When Hg₂Cd₄SeTe₅ in P3m1 (-1.2% biaxial strain parallel to (0001)) is calculated with PBEsol, the volume is 32.9 Å³/atom. We ran PBE on layered perovskite MoSr₂O₄ in I4/mmm (pressurized to 8 GPa) and found that its volume is 13.8 Å³/atom. When Ta3Al3C5 in P63/mmc is calculated with PBEsol, the volume is 11.0 Å³/atom. We ran PET-OMat-S (machine-learned potential) on Co7Ni in Pmm2 (+1.5% biaxial strain in the (001) plane) and found that its volume is 11.0 Å³/atom. We ran GFN1-xTB (tight binding) on Ti4CN3 in Pmmm (at 12 GPa) and found that its volume is 9.0 Å³/atom. We ran PBEsol on SnGeBi₂Te₅ in Cm (uniaxial strain ε = +3.6% along [100]) and found that its volume is 33.1 Å³/atom. Experimentally, CdS (P63mc) has a volume of 25.12 Å³/atom (diffraction). When wurtzite CdS is calculated with LDA, the volume is 23.8 Å³/atom. When NaLaZr2O6 in Fm-3m is calculated with MACE-MPA-0 (machine-learned potential), the volume is 14.4 Å³/atom.